Computed values

| crystal | symmetry | system | functional | remark | result | lab value |
|---|---|---|---|---|---|---|
| HgMgS2 | #26 | - | hybrid DFT (HSE06) | - | V/N 24.3 Å³/atom | - |
| B5N4P | #82 | - | hybrid DFT (HSE06) | - | calculated Eg 4.28 eV | - |
| SnAg2F6 | #162 | - | hybrid DFT (HSE06) | - | calculated minimum direct energy gap 3.434 eV | - |
| BaMgYWO6 | Cm | - | DFT (LDA) | doubtful: it includes the strain energy of another functional's geometry | formation energy per atom -3.02 eV atom⁻¹ | - |
| Co3Mn | #221 | - | DFT (LDA) | - | V/N 9.8 Å³/atom | - |
| Sr3AsBr3 | Pm-3m | - | HISS | - | calculated minimum direct energy gap 2.550 eV; hole conductivity effective mass (directional harmonic mean) 0.420 m0; shear modulus (VRH average) 20.77 GPa; VRH Young's modulus 51.31 GPa; C11 77.76 GPa; C12 9.50 GPa | - |
| CdCa3F8 | #221 | - | DFT (LDA) | - | formation energy per atom -3.80 eV atom⁻¹ | - |
| Cu2Sb-type AlMnGe | - | +1% [001] uniaxial strain | DFT (PBEsol) | without LO-TO splitting | maximum zone-center phonon frequency (no LO-TO splitting) 328 cm⁻¹ | - |
| InGaSb2 | R3m | - | DFT (r2SCAN) | - | density 5.548 g/cm^3; ⟨dNN⟩ 2.716 angstrom; unit-cell parameter a 4.487 angstrom; c-axis lattice parameter 44.10 angstrom; average distance from the Sb site to its 4 nearest neighbors 2.752 angstrom | - |
| Ti4BN3 | #221 | - | DFT (PBEsol) | without LO-TO splitting | maximum zone-center phonon frequency (no LO-TO splitting) 672 cm⁻¹ | - |
| W2VZr | #123 | - | DFT (r2SCAN) | - | D(E) averaged from about 0.2 eV below to about 0.2 eV above EF 1.155 states/eV per atom; average Fermi velocity 4.290 10⁵ m/s; direction-averaged Drude plasma frequency 6.733 eV; Drude plasma frequency for light polarized in the basal plane 7.273 eV; bare c-axis plasma frequency ωp,c 5.498 eV; ⟨ρλ⟩ (orientational average) 5.941 10⁻¹⁶ Ω m² | - |
| InMgPt | #216 | - | hybrid DFT (HSE06) | doubtful | alloy formation enthalpy from the Fm-3m parent compounds PtIn2 and PtMg2 -38.09 meV/atom | - |
| NiPtRu2 | #47 | - | hybrid DFT (HSE06) | - | average Fermi velocity 5.422 10⁵ m/s | - |
| Co2FeSb | #139 | biaxially strained by -1.5% in the (001) plane | DFT (PBEsol) | - | softest optical mode frequency at q = 0 (negative if unstable) 140.8 cm⁻¹ | - |
| Hf2CO | #141 | - | DFT (r2SCAN) | - | formation energy per atom -1.88 eV atom⁻¹ | - |
| In2Ga2Sb3As | P3m1 | +1.5% biaxial strain in the (0001) plane | DFT (r2SCAN) | - | strain perpendicular to the (0001) plane -0.652 % | - |
| Ba2AuP | R3m | - | DFT (r2SCAN) | - | V/N 36.9 Å³/atom | - |
| InZnAsSe | #160 | - | PET-OMAD-S (machine-learned potential) | - | bulk modulus K 56 GPa | - |
| AlGa2ZnBa | #119 | -1% [001] uniaxial strain | hybrid DFT (HSE06) | - | softest optical mode frequency at q = 0 (negative if unstable) 77.14 cm⁻¹ | - |
| RhVNb2 | #123 | - | PET-OMAD-S (machine-learned potential) | without LO-TO splitting | maximum zone-center phonon frequency (no LO-TO splitting) 270 cm⁻¹ | - |
| Hf2AgGa | Fm-3m | - | AM05 | - | softest optical mode frequency at q = 0 (negative if unstable) 110.4 cm⁻¹ | - |
| Tl2Li2STe2Se | #5 | - | DFT (PBEsol) | doubtful | static dielectric constant 15.4 | - |
| alpha-YSF | P4/nmm | - | GAM | - | softest optical mode frequency at q = 0 (negative if unstable) 99.61 cm⁻¹; one-third of the trace of the high-frequency dielectric tensor 5.483; isotropically averaged refractive index n(λ → ∞) 2.341 | - |
| AlPtTiLi | #216 | - | PET-OMat-S (machine-learned potential) | without LO-TO splitting | maximum zone-center phonon frequency (no LO-TO splitting) 424 cm⁻¹ | - |
| ZrTiZn | P4/nmm | - | hybrid DFT (HSE06) | - | formation energy per atom -0.16 eV atom⁻¹ | - |
| Zr3S2 | I4/mmm | - | r2SCAN+D3(BJ) | - | D(E) averaged from about 0.4 eV below to about 0.4 eV above EF 0.470 states/eV per atom; max. Γ phonon freq. (computed cell) 328.5 cm⁻¹ | - |
| Al5PAsSb3 | #44 | - | GW (G₀W₀@PBEsol) | - | calculated Eg 1.56 eV | - |
| Hg2Li2RbCsS4 | #35 | - | vdW-DF3-opt2 | - | formation energy per atom -1.00 eV atom⁻¹ | - |
| In3Co2Hf3 | #189 | - | MACE-MPA-0 (machine-learned potential) | without LO-TO splitting | maximum zone-center phonon frequency (no LO-TO splitting) 176 cm⁻¹ | - |
| TaPd2 | Immm | -0.75% uniaxial strain along [001] | hybrid DFT (HSE06) | - | V/N 15.5 Å³/atom | unstrained TaPd2 (Immm): volume = 15.36 Å³/atom (diffraction) |
| Sn2Pd3Ca2 | #160 | - | DFT (PBEsol) | - | D(E) averaged from about 0.2 eV below to about 0.2 eV above EF 0.559 states/eV per atom; shear modulus (VRH average) 29.57 GPa; VRH Young's modulus 78.78 GPa; C11 124.3 GPa; C12 72.35 GPa; C13 53.99 GPa | - |
| B1 MgO | - | - | DFT (PBEsol) | - | shear modulus (VRH average) 127.6 GPa; VRH Young's modulus 302.8 GPa; C11 300.1 GPa; C12 91.66 GPa; C44 146.0 GPa | shear modulus = 129 GPa (treated as isotropic solid), Young's modulus = 315 GPa (ceramic, 293 K), C11 = 289.2 GPa (single crystal, 298 K), C12 = 92 GPa (single crystal), C44 = 148 GPa (single crystal, 298 K, adiabatic) |